Calculated properties

BiBr3 (bismuth tribromide) [P2_1/c, No. 14] / DFT-HSE06 / calculated smallest direct band-gap energy Eg,dir: 3.47 eV
thortveitite-type zinc pyrovanadate / r2SCAN+U / calculated smallest direct band-gap energy Eg,dir: 2.63 eV
cubic GeTe [Fm-3m] / DFT-HSE06 / calculated smallest direct band-gap energy Eg,dir: 0.43 eV
RbPdF3 [Pm-3m] / DFT-HSE06 / calculated smallest direct band-gap energy Eg,dir: 4.03 eV
AuAgNa4P2 [C2/m, No. 12] / HSEsol / calculated smallest direct band-gap energy Eg,dir: 0.98 eV / calculated band gap with SOC: 0.86 eV / calculated density: 4.52 g/cm³ / energy above the lowest-energy combination of other phases: -5 meV atom⁻¹
NaBr2 [C2/m] / DFT-HSE06 / calculated smallest direct band-gap energy Eg,dir: 3.16 eV
NbVO4H [P2_1, No. 4] / r2SCAN+rVV10 / calculated smallest direct band-gap energy Eg,dir: 0.50 eV
Bi2SrCs4 [P4_2/mcm, No. 132] / DFT-HSE06 / calculated smallest direct band-gap energy Eg,dir: 0.63 eV
SnAlCuSe4 [P222, No. 16] / HSEsol / calculated smallest direct band-gap energy Eg,dir: 0.91 eV / calculated density: 5.14 g/cm³ / energy above the lowest-energy combination of other phases: 23 meV atom⁻¹
Ba5Mn2Te2F10 [R-3m] / r2SCAN+U / calculated smallest direct band-gap energy Eg,dir: 2.50 eV
HgCu2La2Ba2SiO10 [Fmm2, No. 42] / DFT-HSE06 / calculated smallest direct band-gap energy Eg,dir: 2.80 eV
HgLu2Se4 [P2/m, No. 10] / DFT-HSE06 / calculated smallest direct band-gap energy Eg,dir: 1.58 eV
NbHf2O5N [Cc, No. 9] / DFT-HSE06 / calculated smallest direct band-gap energy Eg,dir: 4.20 eV / calculated density: 8.87 g/cm³
CuGeO3 (copper germanate) [P2_1/c, No. 14] / DFT-r2SCAN / calculated smallest direct band-gap energy Eg,dir: 1.33 eV; vs experiment: CuGeO3 (dehydrated dioptase type, R-3): band gap = 3.47 eV (powder, 300 K, UV-VIS reflectance)
Cd2Sb3Br [C2/c, No. 15] / DFT-HSE06 / calculated smallest direct band-gap energy Eg,dir: 1.71 eV
NbAuI6 [C2/c, No. 15] / DFT-HSE06 / calculated smallest direct band-gap energy Eg,dir: 1.38 eV
double perovskite tricalcium tungstate / DFT-HSE06 / calculated smallest direct band-gap energy Eg,dir: 4.90 eV
Na6O(SeO4)2 [Fm-3m] / DFT-HSE06 / calculated smallest direct band-gap energy Eg,dir: 3.31 eV
Fe4Br3F5 [P1] / r2SCAN+rVV10 / calculated smallest direct band-gap energy Eg,dir: 1.09 eV
AlVO4 [C2/m] / DFT-r2SCAN / calculated smallest direct band-gap energy Eg,dir: 2.75 eV
Na3ScF6 (sodium hexafluoroscandate) [P2_1/c, No. 14] / DFT-PBE / calculated smallest direct band-gap energy Eg,dir: 6.86 eV
SrMn2O4 [Ama2] / r2SCAN+U / calculated smallest direct band-gap energy Eg,dir: 1.50 eV
PdKPS4 [P4_2/mnm, No. 136] / r2SCAN+rVV10 / calculated smallest direct band-gap energy Eg,dir: 1.65 eV
AgRbBr3Cl [C2, No. 5] / DFT-HSE06 / calculated smallest direct band-gap energy Eg,dir: 1.51 eV